Calculated properties

formula & symmetry & case & experiment & method & remark & ω_max(Γ) [cm^-1] \\
\hline
rhombohedral MgO4Sc2 & R3m, rhombohedral & - & - & PET-OMat-S (machine-learned potential) & without LO-TO splitting & 652 \\
cubic Cu7Pd & Fm-3m, cubic & - & - & EAM (force field) & without LO-TO splitting & 271 \\
tetragonal MgSe & P4_2/mnm, tetragonal & -0.8% biaxial strain in the (100) plane & - & DFT (PBEsol) & without LO-TO splitting & 313 \\
trigonal PtTe2 & P-3m1, trigonal & - & - & DFT (PBEsol) & without LO-TO splitting & 170 \\
NbTe & P-6m2 & - & - & optB88-vdW & without LO-TO splitting & 214 \\
trigonal B2C8HgN8 & P-3m1, trigonal & -1.5% biaxial strain in the (0001) plane & - & HSE06+D3 & without LO-TO splitting & 2425 \\
orthorhombic Be4O3S & Amm2, orthorhombic & +1% biaxial strain in the (001) plane & - & DFT (r2SCAN) & without LO-TO splitting & 903 \\
orthorhombic NbPdWZr & Immm, orthorhombic & - & - & DFT (PBEsol) & without LO-TO splitting & 250 \\
Cd2Mg3S2Te3 & R3m & +2% biaxial strain in the (0001) plane & - & hybrid DFT (HSE06) & without LO-TO splitting & 307 \\
orthorhombic I2Pb & Pnma, orthorhombic & - & I2Pb (P-3m1): highest zone-centre phonon = 93.97 cm⁻¹ (film, Raman spectroscopy) & DFT (PBEsol) & without LO-TO splitting & 115 \\
trigonal CdCl6RhTl & P312, trigonal & -0.5% biaxial strain in the (10-10) plane & - & DFT (PBEsol) & without LO-TO splitting & 322 \\
D1a Ni4W & - & - & - & DFT (r2SCAN) & without LO-TO splitting & 271 \\
tetragonal Al5Ge3Sr2 & P-4m2, tetragonal & - & - & DFT (PBEsol) & without LO-TO splitting & 324 \\
CuPt-ordered AlAs2Ga & - & at 1 GPa & - & DFT (r2SCAN) & without LO-TO splitting & 369 \\
Nb4TaCN4 & P-6m2 & - & - & hybrid DFT (HSE06) & without LO-TO splitting & 689 \\
orthorhombic GaIrS & Pmn2_1, orthorhombic & - & - & DFT (PBEsol) & without LO-TO splitting & 427 \\
tetragonal CuMg4Si & I422, tetragonal & - & - & PET-OMat-S (machine-learned potential) & without LO-TO splitting & 287 \\
tetragonal Ag2Al3Co & P4/mmm, tetragonal & on the lattice of Ir2CoAl3 & - & HISS & without LO-TO splitting & 476 \\
CeFeGe3 & I4mm & at 7.5 GPa & - & DFT (PBEsol) & without LO-TO splitting & 363 \\
cubic Ni5Sc & F-43m, cubic & - & - & PET-OMAD-S (machine-learned potential) & without LO-TO splitting & 413 \\
hexagonal BaCCsFO3 & P-6m2, hexagonal & - & - & SevenNet-l3i5 (machine-learned potential) & without LO-TO splitting & 1374 \\
monoclinic Al2K2P2S & C2/m, monoclinic & - & - & DFT (PBEsol) & without LO-TO splitting & 442 \\
tetragonal PtS & - & - & - & DFT (PBEsol) & without LO-TO splitting & 478 \\
tetragonal Mo2Si2TiZr & P4mm, tetragonal & - & - & DFT (r2SCAN) & without LO-TO splitting & 396 \\